First-principles data

r2SCAN run on MoH2 (Fm-3m) finished: mass density = 7.67 g cm⁻³, energy relative to competing phases = 74 meV atom⁻¹, cohesive energy of the solid = 3.35 eV atom⁻¹, electronic DOS g(EF) = 0.38 per eV per atom
r²SCAN+rVV10 run on KBaCu2Sb2 (Pnnm), (010) surface finished: surface energy = 0.78 J m-2
r²SCAN, for the best-conducting or the mean polarisation run on Ge4Mo3N9 (R3m) finished: interband onset energy (interband ε₂ = 1, best-conducting or average polarisation) = 0.32 eV
r2SCAN run on CdZnSn2GeTe3Se2 (P3m1) finished: computed lowest direct bandgap = 1.09 eV, computed band gap with SOC = 0.91 eV
HSE06 run on magnesium tin nitride (MgSnN2) (Pna2_1) finished: computed lowest direct bandgap = 2.30 eV [observed: MgSnN2 (alloy, Fm-3m): band gap = 2.3 eV]
r2SCAN run on YAl3O6 (C2/c) finished: mass density = 4.14 g cm⁻³, energy relative to competing phases = 42 meV atom⁻¹, cohesive energy of the solid = 6.64 eV atom⁻¹
HSE06 run on CuZn2AlS4 (I-42m) finished: cell volume per atom = 19.3 A^3/atom
HSE06+D3 run on 1T-HfS2 (P-3m1) finished: E_form = -1.77 eV atom⁻¹
r²SCAN+rVV10 run on potassium lithium cobalt hydride K2LiCoH6 (Pnnm) finished: bulk modulus K = 25 GPa
PBEsol run on Y3BO (C2/m) finished: E_form = -1.25 eV atom⁻¹
HSE06 run on Be2PoSe (I-42d) finished: magnetization M = 0.00 μ_B/atom
r²SCAN+U run on manganese vanadium oxide MnVO3 (Cc) finished: magnetization M = 0.00 μ_B/atom